- molybdenum disilicide (P6_222): r2SCAN meta-GGA volume 13.3 Å³/atom; vs measured: MoSi2 (I4/mmm): volume = 13.42 Å³/atom (diffraction)
- Pd4Cu2AgH3 (I4mm): r²SCAN+rVV10 volume 10.6 Å³/atom
- CuAu-ordered Ga0.5Al0.5N: r2SCAN meta-GGA volume 10.9 Å³/atom
- tritin tetroxide (P4_2/mbc): r2SCAN meta-GGA volume 16.7 Å³/atom